Task: estimate the RPBE result for SnSiO4 (space group C2).
Answer: electron effective mass 0.57 m_0

Experiment gives LiDyS2 (R-3m) a = 3.897, c = 18.47 Å.
Q: What does PBE give for LiDyS2 (space group R-3m)?
A: The lattice parameter a is 3.911 Å, the lattice constant c is 18.51 Å, the density is 4.745 g/cm^3, the average nearest-neighbor distance ⟨d<sub>NN</sub>⟩ is 2.733 Å and the minimum interatomic distance is 2.732 Å.

Q: What does r²SCAN+rVV10 give for N substituting for O (next to 1 Ga and 2 Ge) in Ga2Al2GeO8 (space group C2/m) (1 in 16)?
A: The net μ<sub>spin</sub> per cell is 1 μB and the maximum site-projected spin moment is 0.641 μB.

Q: What does r2SCAN give for a Ge substitutional on C (next to 6 Ta) in TiTa<sub>3</sub>Al<sub>2</sub>C<sub>2</sub> (space group P3m1) (sublattice concentration 1/8)?
A: The substitution energy E<sub>sub</sub> is 5.37 eV.